MgBeSn2P2As2 [P1], biaxial ε∥ = +3%, (001) plane / r2SCAN / volume: 24.2 Å³/atom
Co2SbAsS2 [P21] / MS1 / volume: 15.5 Å³/atom
Ga3PAs2 [I-4m2], biaxial ε∥ = +1.2%, (001) plane / vdW-DF-cx / volume: 22.9 Å³/atom
yttrium scandium nitride (YScN2) [P3m1] / r2SCAN / volume: 13.0 Å³/atom
LaLuV2O8 [I-4m2], +0.5% biaxial strain in the (001) plane / HSE06 / volume: 14.1 Å³/atom
zinc-blende SiGe [F-43m], at 6 GPa / GFN1-xTB (tight binding) / volume: 21.7 Å³/atom
cadmium mercury telluride (CdHgTe2) [R3m] / r2SCAN / volume: 35.4 Å³/atom
intermetallic PtPdAg4 [Pmmm] / SevenNet-0 (machine-learned potential) / volume: 17.1 Å³/atom
TiSe [P63/mmc] / OFR2 / volume: 16.8 Å³/atom; vs measured: volume 17.06 Å³/atom (diffraction)
intermetallic RuCuAl2 [P63mc] / LDA / volume: 13.9 Å³/atom
plumbic oxide (PbO2) [C2/m], under 12 GPa pressure / AM05 / volume: 11.8 Å³/atom; vs measured: PbO2 (P42/mnm) at ambient pressure: volume 13.87 Å³/atom (diffraction)
zirconium(IV) telluride (ZrTe2) [C2/m] / PBEsol / volume: 29.2 Å³/atom
beryllium zinc sulfide (BeZnS2) [Pmc21] / PBEsol / volume: 16.6 Å³/atom
silver sulfide (AgS) [C2/m] / PET-OMat-S (machine-learned potential) / volume: 20.1 Å³/atom
Hg3Zn3S5Se [P3m1] / PBEsol (remark: doubtful: two programs disagree under PBEsol) / volume: 22.7 Å³/atom
zinc nickel oxide (ZnNiO2) [Pmmm] / SevenNet-0 (machine-learned potential) / volume: 9.8 Å³/atom
MgCdZnSe3 [Imm2] / r2SCAN / volume: 25.9 Å³/atom
Zr3NbCN3 [Amm2] / r2SCAN / volume: 12.0 Å³/atom
Ru4GeSi3 [R3], under 8 GPa pressure / r2SCAN / volume: 12.9 Å³/atom
lithium thallium zirconium fluoride (LiTlZrF6) [P312] / r2SCAN / volume: 17.1 Å³/atom
Ni5SiAs [P4/mmm] / HSE06 / volume: 11.5 Å³/atom
CaAuAl6 [P4/mmm] / HSE06 / volume: 19.8 Å³/atom
NiSn [P63/mmc], -0.75% uniaxial strain along [0001] / PET-MAD-S 1.6 (machine-learned potential) / volume: 16.9 Å³/atom; vs measured: unstrained NiSn (P63/mmc): volume 18.18 Å³/atom (diffraction)
YCu2GeSi [I4mm] / rMS-RPBEl / volume: 16.2 Å³/atom
rubidium cerium sulfide (RbCeS2) [R-3m], uniaxial strain ε = +2.4% along [1-100] / optB86b-vdW / volume: 29.4 Å³/atom; vs measured: unstrained RbCeS2 (R-3m): volume 29.77 Å³/atom (293 K, diffraction)
indium aluminum phosphide (In5Al3P8) [Cm] / r2SCAN / volume: 23.6 Å³/atom
BeCu2GeSe4 [I-42m] / PET-OMAD-S (machine-learned potential) / volume: 19.9 Å³/atom
Al2TeS2 [Cc] / PET-OMat-S (machine-learned potential) / volume: 25.2 Å³/atom
Tl2SnZn2Te4 [C2/m] / PBEsol+U / volume: 30.1 Å³/atom
Sn4PbSe5 [I4/m], at 2 GPa / HSE06 / volume: 26.6 Å³/atom
B2 LaAg / HSE06 / volume: 28.4 Å³/atom; vs measured: volume 26.58 Å³/atom (diffraction)
intermetallic Nb2Pd3 [Immm] / r²SCAN+SOC / volume: 15.9 Å³/atom